Computed values

CaPd2P2 (space group P2/m), Ta substituting for Ca, 1 in 6 by r²SCAN+D3(BJ) => electronic DOS in a window of about ±0.4 eV centered on the Fermi energy 0.370 states/eV per atom
GeSiC<sub>2</sub> (space group Ama2), (100) face, t<sub>film</sub> = 5.3 Å by rMS-RPBEl => ionisation energy 4.86 eV
Ti<sub>12</sub>Hf<sub>3</sub>In (space group Imm2) by r2SCAN => crystallographic density D<sub>x</sub> 6.873 g/cc, avg. NN distance r<sub>NN</sub> 2.897 Å, cell length a 5.985 Å, b lattice parameter 9.510 Å, length of lattice vector c 10.40 Å, mean interatomic distance between indium and its 12 nearest neighbouring atoms 2.982 Å
CrNi<sub>4</sub> (space group I4/m), (001) face, t<sub>film</sub> = 6.9 Å by r2SCAN => electron work function 4.61 eV
Mn<sub>2</sub>GeS<sub>4</sub> (space group Fd-3m), Ge<sub>Mn</sub><sup>×</sup>, 28 atoms per supercell by r2SCAN => average outward breathing displacement of the defect's nearest neighbours 0.011 Å, maximum host-atom displacement 0.031 Å
TaWMo<sub>4</sub>P<sub>6</sub> (space group P1), Va<sub>Mo</sub><sup>×</sup> (site 4 of 4), 36 atoms per supercell by r²SCAN+D3(BJ) => electronic DOS in a window of about ±0.4 eV centered on the Fermi energy 0.378 states/eV per atom
LaCoN3 (space group P-1), neutral Co vacancy, 30-atom cell by LDA+U => theoretical energy separation between the highest filled and lowest empty states 0.000 eV
SrAl2Ge2O8 (space group P-3) by r²SCAN+D3(BJ)-ATM => formation enthalpy -2.69 eV/atom
Heusler MnCu<sub>2</sub>In, Re<sub>Mn</sub>, 1 out of 8 by LDA => electronic DOS in a window of about ±0.4 eV centered on the Fermi energy 0.412 states/eV per atom, spin polarization near E<sub>F</sub> -21.39 %, maximum local spin moment 3.562 Bohr magnetons
Sc<sub>6</sub>FeZn<sub>5</sub> (space group Immm), (001) face, t<sub>film</sub> = 13.7 Å by HSE06 => theoretical band gap 0.00 eV
CsZnAs (space group P-6m2), (11-20) face, t<sub>film</sub> = 6.3 Å by r2SCAN => electron affinity χ 2.17 eV
Sc<sub>10</sub>C<sub>2</sub>NCl<sub>15</sub> (space group P1) by r2SCAN => cell length a 7.054 Å, b lattice parameter 9.169 Å, length of lattice vector c 9.500 Å
Hf<sub>2</sub>Pd<sub>2</sub>Au (space group Cmcm) by PBEsol (remark: without LO-TO splitting) => ω<sub>max</sub>(Γ) 174 cm-1
Cs2PbSn2Te4 (space group C2/m), (010) surface, 4.4 Å film by HSE06 => surface energy γ 0.19 J/m^2
monoclinic hafnium oxide by r2SCAN => cell length a 5.114 Å, b lattice parameter 5.182 Å, length of lattice vector c 5.295 Å; vs measured: a = 5.116, b = 5.172, c = 5.295 Å (on the paper's own axes)
AuCu2Zn (space group Pmm2), Ag substituting for Zn, 1 in 8 by r2SCAN => electronic DOS in a window of about ±0.4 eV centered on the Fermi energy 0.277 states/eV per atom